| formula | space group | case | theory | remark | result | measured |
|---|---|---|---|---|---|---|
| cesium silver oxide (CsAgO) | I4/mmm, #139 | - | GGA-PBEsol | - | V/N 26 Å³/atom | volume = 26.96 Å³/atom (diffraction) |
| ordered In0.5Ga0.5Se | R3m, #160 | - | PBE+D3(BJ) | without LO-TO splitting | ω_max(Γ) 263 cm-1 | - |
| NiAs-type IrSn | - | (10-10)-oriented surface, 13.8 Å thin film | DFT-LDA | - | computed band-gap energy 0.0 eV | - |
| β-Ge3N4 | P6_3/m, #176 | (0001)-oriented surface, 4.6 Å thin film | PBE+D3 | - | electron affinity 5.7 eV | - |
| In5P2As3 | R3m | (11-20) surface, 6.5 Å film | GGA-PBE | - | surface energy per unit area 0.5 J/m2 | - |
| ZrTiN | Cmmm | neutral N vacancy (next to 4 Ti and 2 Zr), 24-atom cell, from the pure elements | PET-MAD-S 1.6 (machine-learned potential) | - | energy of formation 4.7 eV | - |
| CrPb2O5 | C2/m | neutral H interstitial, 32-atom cell | r2SCAN+rVV10 | - | net spin magnetisation per cell 1 μ_B; highest spin magnetic moment among all atomic sites 0.702 μ_B | - |
| manganese oxide (Mn3O4) | I4_1/amd, #141 | Mn-site Cu (CuMn) (site 1 of 2), substitution level 1/12 | GGA-PBE | not the ground state | a 5.822 Å; unit-cell edge length c 9.376 Å; mean dopant–neighbour distance over the 4 closest atoms 2.041 Å; change in average atomic volume -2.368 % | - |
| intermetallic MoW3Pt6Au6 | I4mm, #107 | - | GGA-PBEsol | doubtful: it includes the strain energy of another functional's geometry | mixing energy relative to Mo2Pt3Au3 and W2Pt3Au3 in the P4mm structure 3.443 meV atom⁻¹ | - |
| intermetallic YCoGa5 | P4/mmm, #123 | Y-site Ca (CaY), substitution level 1/4 | GGA-PBE | - | mean density of states in a window of roughly ±0.4 eV centred on EF 0.347 states/eV per atom | - |
| Sn3GeO8 | Immm | - | HSE | - | computed largest eigenvalue gap in the neighborhood of the Fermi level 2.756 eV; computed ε(lowest unoccupied) − ε(highest occupied) 2.756 eV | - |
| NiCu | - | (001) film, about 8 Å thick ({311} on the underlying cubic axes) | r²SCAN | - | WF 4.7 eV | - |
| Bi3Sb3Se4Te5 | P1, #1 | Se-site I (ISe) (site 3 of 4), substitution level 1/8 | PBE+D3(BJ) | - | a 4.277 Å; b-axis lattice constant 10.20 Å; unit-cell edge length c 11.22 Å; mean dopant–neighbour distance over the 6 closest atoms 3.309 Å; change in average atomic volume 2.156 % | - |
| YInGa4Al2N8 | Pm, #6 | - | HSE06@PBE | - | computed band-gap energy 2.6 eV | - |
| SrSi2 | R-3m | (11-20) surface, 5.8 Å film | GGA-PBE | doubtful: it includes the strain energy of another functional's geometry | surface energy per unit area 0.8 J/m2 | - |
| WMoSeTe3 | Pm, #6 | - | DFT-LDA | doubtful: it includes the strain energy of another functional's geometry | E_form -0.3 eV/atom | - |